Computed values

MnHfBr<sub>6</sub> (R-3) by GGA-PBEsol -> lowest zone-centre optic mode frequency (negative when imaginary) 56.16 cm⁻¹
pyrochlore lutetium stannate by DD-RSH-CAM -> calculated minimum direct band gap 5.774 eV
In2GaAlSb2As2 (P1) by MGGAC (remark: doubtful) -> electron effective mass m* 0.11 m0
Ti<sub>4</sub>AuZnC<sub>2</sub> (P-6m2) by r²SCAN -> ρ 7.210 g/cm^3, average distance from each atom to its closest neighbor 2.296 angstrom, lattice parameter along the a axis 3.053 angstrom, lattice parameter c 13.64 angstrom, average of the 12 shortest interatomic distances from the Zn site 2.954 angstrom
Cd<sub>4</sub>SiGeO<sub>8</sub> (F-43m) by MACE-MPA-0 (machine-learned potential) -> lowest zone-centre optic mode frequency (negative when imaginary) 54.86 cm⁻¹
Hf<sub>2</sub>TaV<sub>3</sub>N<sub>6</sub> (R32) by SevenNet-l3i5 (machine-learned potential) -> atomic volume 10 A^3/atom
HfTiZnIn (P4mm), biaxially strained by -1.2% in the (001) plane by r²SCAN -> lattice strain perpendicular to the (001) planes 1.355 %
CdI2-type silicon disulfide, under biaxial strain of +3% in the (0001) plane, other dimensions fixed by LDA -> calculated VBM–CBM gap 0.9 eV
CaCdO<sub>2</sub> (R-3m) by HSE -> calculated minimum direct band gap 3.914 eV; vs measured: Cd0.5Ca0.5O (alloy, Fm-3m): optical gap = 2.83 eV
Ga7P2As3Sb2 (R3m), on the lattice of In7P2As3Sb2 by r²SCAN (remark: without LO-TO splitting) -> top zone-centre optical mode 281 cm⁻¹
YV2Ga2 (I4/mmm) by HISS -> mean density of states in a window of roughly ±0.2 eV centred on E<sub>F</sub> 0.669 states/eV per atom
MgScCu<sub>4</sub> (F-43m), constrained to the MgYCu<sub>4</sub> lattice by WC -> mean density of states in a window of roughly ±0.2 eV centred on E<sub>F</sub> 0.538 states/eV per atom
Ba<sub>2</sub>SiGeO<sub>6</sub> (P2<sub>1</sub>) by GGA-PBEsol -> total (electronic + ionic) dielectric constant 14
ZrCo<sub>3</sub>B (Pm-3m), constrained to the ZrRh<sub>3</sub>B lattice by HSE -> calculated VBM–CBM gap 0.0 eV
GaAl<sub>2</sub>N<sub>3</sub> (I-4m2), -4.5% axial strain in the [001] direction by r²SCAN -> lattice parameter along the a axis 3.176 angstrom, lattice parameter c 12.62 angstrom, ρ 4.326 g/cm^3, average distance from each atom to its closest neighbor 1.894 angstrom, shortest Al–neighbor distance in the first coordination shell 1.884 angstrom, longest Al bond length in the first coordination shell 1.889 angstrom
Cd<sub>2</sub>Zn<sub>3</sub>Te<sub>5</sub> (I-4m2) by bond-order (force field) -> elastic constant C<sub>44</sub> 28.08 GPa, Voigt-Reuss-Hill Poisson ratio ν<sub>VRH</sub> 0.314, longitudinal sound speed in the polycrystalline material 3.508 km s⁻¹, v<sub>t</sub> (polycrystal) 1.827 km s⁻¹, Debye temperature derived from elastic moduli 195.9 K